DFT results

α-HgS; r2SCAN+D3(BJ); computed energy band gap 1.5 eV [observed: band gap 2.0 eV (α (cinnabar, hexagonal))]
Li₆CSe in R-3m, rhombohedral; AM05 (remark: doubtful: the gap is so narrow that the bands may be inverted); hole effective mass (harmonic mean over directions) 0.386 m₀
zinc-blende AlP in F-43m, cubic; WC; m_e* 0.32 m₀
InCu3O2 in R-3m, at 2.5 GPa; DFT (PBEsol); V/N 15 A^3/atom
Pb₂CGe in P-4m2, tetragonal, +1.5% shear strain between [001] and [100]; DFT (PBE); density of states within about 0.2 eV of the Fermi energy 0.336 states/eV per atom; energy difference ΔE with respect to the unstrained lattice 0.444 meV/atom; shear component of the stress tensor 0.369 GPa
Fe₅Co₂PtNi₂ in P4mm, tetragonal; rSCAN; magnetization M 2.1 μB/atom
Hg₃SeTe₂ in C222, orthorhombic; WC; V/N 34 A^3/atom
SnSi₂Ge₃ in I-4m2, tetragonal, +3% biaxial strain in the (001) plane; DFT-LDA (remark: without LO-TO splitting); top zone-centre optical mode 375 1/cm
GaS, 2D form; PBE+D3(BJ); E_form -0.7 eV per atom
α-cristobalite SiO₂; DFT (PBEsol) (remark: doubtful: it includes the strain energy of another functional's geometry); energy relative to the P3221 phase -1.71 meV/atom
ZnV₂O₆ in C2, monoclinic, at 5 GPa; PET-MAD-S 1.6+D3(BJ) (machine-learned potential); V/N 10 A^3/atom [observed: ZnV2O6 (C2) at ambient pressure: volume 11.07 Å³/atom (diffraction)]
CaSi₆N₈ in Imm2, orthorhombic; PET-MAD-S 1.6 (machine-learned potential); Voigt–Reuss–Hill shear modulus 97.69 GPa; Young's modulus (Voigt–Reuss–Hill average) 236.7 GPa; Poisson's ratio (Voigt–Reuss–Hill average) 0.212; longitudinal wave velocity of the polycrystalline aggregate 9.373 km s⁻¹; aggregate shear-wave velocity V_S 5.668 km s⁻¹; elastic Debye temperature θ_D 822.3 K
MnFeCo₃Ni₃ in P-4m2, tetragonal, +1.2% biaxial strain in the (001) plane; DFT-LDA; magnetization M 1.3 μB/atom
ordered Cd₀.₂₅Zn₀.₇₅O in P3m1, trigonal, +0.75% biaxial strain in the (0001) plane; DFT (PBE); energy difference ΔE with respect to the unstrained lattice 0.712 meV/atom; mean in-plane normal stress in the tension-positive convention 1.250 GPa
ordered Si₀.₅Sn₀.₅ in F-43m, cubic; PET-OMat-S (machine-learned potential); Voigt–Reuss–Hill shear modulus 36.53 GPa; Young's modulus (Voigt–Reuss–Hill average) 88.91 GPa; C11 87.60 GPa; C12 34.76 GPa; C44 45.38 GPa; Poisson's ratio (Voigt–Reuss–Hill average) 0.217
B33 ZrNi, -0.8% biaxial strain in the (001) plane; DFT (PBEsol); density of states within about 0.2 eV of the Fermi energy 0.715 states/eV per atom; avg. Fermi velocity v_F 3.021 10⁵ m/s; energy difference ΔE with respect to the unstrained lattice 1.180 meV/atom; mean in-plane normal stress in the tension-positive convention -1.333 GPa